formula & symmetry & case & experimental value & method & remark & result \\
\hline
wurtzite magnesium telluride & P63mc, hexagonal & (0001)-plane biaxial strain: -0.75% & - & DFT-PBEsol & - & energy relative to the unstrained cell 0.710 meV/atom; mean in-plane stress, positive in tension -0.447 GPa \\
Cu2La2Sb2N & I4/mmm & - & - & PET-OMAD-S (machine-learned potential) & - & lowest optical phonon at the zone centre (negative if imaginary) 38.04 cm⁻¹ \\
BaCdTiSe4 & P4/nbm & - & - & DFT-r2SCAN & doubtful & electron effective mass 1.55 electron masses \\
chalcopyrite copper indium diselenide & I-42d, tetragonal & uniaxially strained by +0.8% along [110] & unstrained CuInSe2 (I-42d): thermal conductivity 0.086 W/(cm K) (273 K); unstrained CuInSe2 (chalcopyrite, I-42d): thermal conductivity 0.09 W/(cm K) & DFT-PBEsol & - & lowest optical phonon at the zone centre (negative if imaginary) 56.47 cm⁻¹; mean lattice thermal conductivity at 300 K 7.617 W/(m K); lattice thermal conductivity across the c axis at 300 K 7.586 W/(m K); lattice thermal conductivity along the c axis at 300 K 7.681 W/(m K); mean lattice thermal conductivity at 300 K with a single isotope of each element 7.678 W/(m K) \\
KZn2BO3Cl2 & R32, rhombohedral & - & a = 4.962, c = 26.386 Å (293 K, X-ray diffraction) & DFT-HSE06 & - & lattice constant a 4.956 Å; lattice constant c 26.85 Å; density 2.613 g/cm³; mean distance to the nearest neighbour 1.905 Å; shortest distance from K to its first shell of neighbours 3.215 Å; longest distance from K to its first shell of neighbours 3.215 Å \\
Pd5In & R32, rhombohedral & - & - & DFT-PBEsol & - & formation energy -0.3 eV per atom \\
TaTiRu3 & Cmcm, orthorhombic & - & - & PET-MAD-S 1.6 (machine-learned potential) & without LO-TO splitting & highest zone-center phonon 282 cm⁻¹ \\
CdIn2SiAsP3 & Cm & - & - & DFT-HSE06 & - & formation energy -0.3 eV per atom \\